Calculated properties

Formula; Space group; Method; V/N [A^3/atom]; experiment
U2IrC2; I4/mmm; r2SCAN; 15.3; volume 15.12 Å³/atom (diffraction)
Cd2CsSb2; I4/mmm; r2SCAN+rVV10; 33.8; -
AsF6K; Fm-3m; PBE; 22.1; AsF6K (R-3): volume 14.17 Å³/atom (291 K, diffraction)
AuCdNb4; Cmmm; r2SCAN; 18.1; -